| Crystal | Space group | System | Functional | Remark | Result | experiment |
|---|---|---|---|---|---|---|
| Ga2NP | P3m1 | (0001) plane strained biaxially by -4.5%, remaining dimensions unchanged | LDA | - | density of states within about 0.2 eV of the Fermi level 0.094 states/eV per atom | - |
| In2B3P5 | Imm2 | - | PET-OMAD-S (machine-learned potential) | - | shear modulus (Hill average) 63.92 GPa; Young's modulus (Hill average) 160.6 GPa; Poisson's ratio (Hill average) 0.257; Vickers hardness (empirical estimate) 9.652 GPa; longitudinal speed of sound in a polycrystal 6.716 km/s; transverse speed of sound in a polycrystal 3.843 km/s | - |
| TiTa3Co8 | P-4m2 | -1% biaxial strain in the (001) plane | PET-OMat-S (machine-learned potential) | - | energy relative to the unstrained cell 2.811 meV/atom; mean in-plane stress, positive in tension -3.636 GPa | - |
| Al3Ga4P7 | R3m | - | LDA | doubtful: it includes the strain energy of another functional's geometry | formation energy -0.5 eV/atom | - |
| Co6Ge6Hf | P6/mmm | under uniaxial strain of +2% in the [11-20] direction | GGA-PBE | - | density of states within about 0.4 eV of the Fermi level 0.693 states/eV per atom | - |
| S3Sb2 | - | isolated sheet, uniaxially strained by +2.4% along a shortest lattice vector | GGA-PBEsol | - | ionization energy 5.8 eV | - |
| Al8CoCuRh2 | Cmmm | (100)-plane biaxial strain: -3% | CHGNet 0.3.0 (machine-learned potential) | doubtful: it relaxed to a cell whose proportions differ from the given one's by over 8% | volume 16 Å³/atom | - |
| Ga3Al2N3Sb2 | R3m | - | GGA-PBEsol | - | volume 17 Å³/atom | - |
| Ag8S3Se | Pm-3m | - | PET-OMat-S (machine-learned potential) | - | formation energy 0.0 eV/atom | - |
| Ge3PtSe3Te | P4/mmm | under uniaxial strain of -2% in the [110] direction | r²SCAN | - | calculated band gap 0.0 eV | - |
| 9R Li | R-3m | - | MACE-MPA-0 (machine-learned potential) | - | energy relative to the bcc structure 2.77 meV/atom | - |
| face-centered cubic Ta | - | - | spline MEAM (force field) | - | volume 19 Å³/atom | Ta (P-421m): volume = 18.41 Å³/atom (diffraction) |
| ScInAl2O6 | P-3m1 | at 3 GPa | GGA-PBEsol | without LO-TO splitting | highest zone-center phonon frequency 791 cm-1 | - |
| S2Se2TiZr | P3m1 | (0001) plane strained biaxially by -4.5%, remaining dimensions unchanged | PBE+D3(BJ) | - | lowest optical phonon at the zone centre (negative if imaginary) 43.89 cm⁻¹ | - |
| tetragonal BaO3Ti | - | (110)-plane biaxial strain: +1% | MACE-MPA-0+D3(BJ) (machine-learned potential) | - | energy relative to the unstrained cell 2.188 meV/atom; mean in-plane stress, positive in tension 2.619 GPa | - |
| Al4CuMgO8 | F-43m | - | MACE-MPA-0 (machine-learned potential) | - | longitudinal speed of sound in a polycrystal 8.656 km/s; transverse speed of sound in a polycrystal 4.678 km/s; elastic Debye temperature 727.4 K | - |
| cubic perovskite BaFeO3 | - | spin-paired calculation | WC | doubtful: it includes the strain energy of another functional's geometry | energy relative to the ferromagnetic start 891.8 meV per Fe atom | - |
| WMoTe4 | P-6m2 | - | SCAN | - | calculated band gap 0.9 eV | - |
| K2SeBr6 | Fm-3m | at 1 GPa | GGA-PBEsol | - | calculated smallest direct gap 1.758 eV | - |
| AlAsGaIn2Sb3 | Cm | - | r²SCAN | - | density 5.245 g/cm³; mean distance to the nearest neighbour 2.608 Å; lattice constant a 14.63 Å; lattice constant b 4.413 Å; lattice constant c 7.630 Å; β of the conventional cell 99.85 ° | - |
| zinc-blende GaSb | F-43m | +1.6% biaxial strain in the (110) plane | PBE+D4 | - | volume 30 Å³/atom | - |
| BaClHfN | R3m | - | PET-MAD-S 1.6 (machine-learned potential) | - | formation energy -1.5 eV/atom | - |
| AlGa5N6 | P31m | (0001)-plane biaxial strain: +4.5% | GGA-PBEsol | - | volume 12 Å³/atom | - |
| CuGe2O5Sn | P3m1 | - | LDA | - | density of states within about 0.2 eV of the Fermi level 0.282 states/eV per atom | - |